DFT results

Q: What does r2SCAN+D4 give for orthorhombic Al1 B1 Ga2 P4 (No. 38) (uniaxial strain ε = -4.5% along [010]) (remark: doubtful)?
A: The average ε∞ is 9.298 and the direction-averaged n(0) is 3.049.

Q: What does r²SCAN give for tetragonal C1 Co1 Mg1 Ni2 (No. 123)?
A: The e-ph resistivity at 300 K (I ∥ ab) is 64.26 uOhm cm, the phonon-limited resistivity along the c axis at 300 K is 54.20 uOhm cm, the electron-phonon coupling constant λ is 1.226 and the conduction-electron mean free path at 300 K is 4.230 nm.

Task: estimate the HSE06 result for rhombohedral Al1 B2 O6 Sr1 (No. 148).
Answer: N(E) within ~0.2 eV of EF 0.426 states/eV per atom

Q: What does HSE06 give for Hf2NbV5S12 (P1) (+3.6% biaxial strain in the (001) plane)?
A: The theoretical band-gap energy is 1.33 eV.

Task: estimate the AM05 result for WCuAl (P4/nmm).
Answer: cell volume per atom 13.9 Å3/atom

Q: What does GGA-PBEsol give for rhombohedral As2 Ga5 Sb3 (No. 166) (using the In5As2Sb3 cell parameters)?
A: The N(E) within ~0.2 eV of EF is 0.592 states/eV per atom.

Q: What does MACE-MPA-0 (machine-learned potential) give for RuCo8 (I4/mmm) (remark: without LO-TO splitting)?
A: The top zone-centre optical mode is 226 cm^-1.

Q: What does HSE06 give for monoclinic Ba1 Hf3 S8 Sr1 (No. 8)?
A: The cell volume per atom is 26.5 Å3/atom.

Q: What does PBEsol0 give for rhombohedral Mg2 Pb3 S5 (No. 166) (uniaxial strain ε = +1% along [1-100])?
A: The theoretical direct band gap is 1.775 eV, the strain energy Es is 0.504 meV/atom and the applied uniaxial stress (σ > 0 for tension) is 0.727 GPa.

Task: estimate the GGA-PBEsol result for Ca2Rh2Hg (Immm).
Answer: min. optical phonon freq. at Γ (imag. as negative) 74.08 cm^-1

Task: estimate the GGA-PBEsol result for hexagonal Al2 C1 Mo2 (No. 194).
Answer: heat of formation -0.18 eV per atom

Q: What does r²SCAN give for orthorhombic Al3 Fe3 Pt2 Ru1 Ti3 (No. 44) (remark: doubtful)?
A: The magnetic moment per atom is 0.07 μ_B/atom.

Task: estimate the r²SCAN result for monoclinic Cl4 Cs2 In1 K1 (No. 10).
Answer: heat of formation -1.90 eV per atom

Q: What does r²SCAN give for orthorhombic Nb1 Pd1 W1 Zr1 (No. 71) (uniaxial strain ε = +2% along [010])?
A: The N(E) within ~0.2 eV of EF is 0.813 states/eV per atom, the strain energy Es is 3.225 meV/atom and the applied uniaxial stress (σ > 0 for tension) is 2.688 GPa.

Task: estimate the r²SCAN result for Nb2W (I4/mmm).
Answer: e-ph resistivity at 300 K (I ∥ ab) 10.84 uOhm cm, phonon-limited resistivity along the c axis at 300 K 15.40 uOhm cm, electron-phonon coupling constant λ 0.860 and conduction-electron mean free path at 300 K 5.952 nm

Task: estimate the optB86b-vdW result for cubic Ag1 La1 Mg2 (No. 216) (remark: without LO-TO splitting).
Answer: top zone-centre optical mode 219 cm^-1

Task: estimate the SCAN result for Zr3TiCo4Si4 (I4mm).
Answer: N(E) within ~0.4 eV of EF 0.621 states/eV per atom

Task: estimate the HSE12+SOC result for orthorhombic Hf4 In1 Nb4 Zn1 (No. 65).
Answer: cell volume per atom 19.8 Å3/atom

Task: estimate the MGGAC result for hexagonal Ag1 O2 Y1 (No. 194) (pressurized to 16 GPa).
Answer: theoretical band-gap energy 3.07 eV

Q: What does GGA-PBEsol give for scheelite-type SrMoO4 (No. 88)?
A: The cell volume per atom is 14.4 Å3/atom.
When it is measured, the volume is 14.64 Å³/atom (298 K, diffraction).

Q: What does MACE-MPA-0 (machine-learned potential) give for monoclinic Ge2 Sr1 Zn2 (No. 12) (remark: doubtful)?
A: The cell volume per atom is 20.8 Å3/atom.

Q: What does HSE06 give for orthorhombic Al1 As2 Ga2 N1 (No. 44) (uniaxial strain ε = +1.5% along [100])?
A: The theoretical direct band gap is 0.484 eV.

Q: What does MACE-MPA-0 (machine-learned potential) give for LiNbO3-type ZnTiO3 (No. 161) (-3% isotropic strain within the (0001) plane)?
A: The strain energy Es is 21.47 meV/atom and the half-trace of the in-plane stress tensor (compression negative) is -10.97 GPa.

Task: estimate the r²SCAN result for tetragonal Au1 Ca2 Sn1 (No. 123) (remark: doubtful).
Answer: average electron speed at the Fermi level 7.372 10⁵ m/s

Q: What does GGA-PBEsol give for GeC (P-6m2) (-2% biaxial strain in the (0001) plane)?
A: The cell volume per atom is 11.6 Å3/atom.

Task: estimate the r²SCAN result for monoclinic O4 Ti1 Zr1 (No. 7) (using the HfZrO4 cell parameters) (remark: without LO-TO splitting).
Answer: top zone-centre optical mode 733 cm^-1
As measured, unstrained O4 Ti1 Zr1 (alloy, Pbcn) has a highest zone-centre phonon of 799 cm⁻¹ (Raman spectroscopy).

Task: estimate the r²SCAN result for MgZn3S2Se2 (Fmm2).
Answer: cell volume per atom 21.9 Å3/atom

Q: What does HISS give for monoclinic Ag4 Cs1 K1 Rb2 S4 (No. 12) (remark: without LO-TO splitting)?
A: The top zone-centre optical mode is 278 cm^-1.

Task: estimate the GGA-PBEsol result for Ta2W2Ru (C2/m).
Answer: Debye temperature ΘD from the average sound velocity 344.1 K

Task: estimate the DD-r2SCANH result for rhombohedral Au1 Te2 Y1 (No. 166).
Answer: theoretical band-gap energy 1.80 eV

Q: What does HSE06 give for B5N2Sb2As (Cm)?
A: The cell volume per atom is 11.5 Å3/atom.

Q: What does GW (G0W0 from HSE06) give for monoclinic Cd2 O7 P2 (No. 12) (using the Co2P2O7 cell parameters)?
A: The theoretical band-gap energy is 6.51 eV.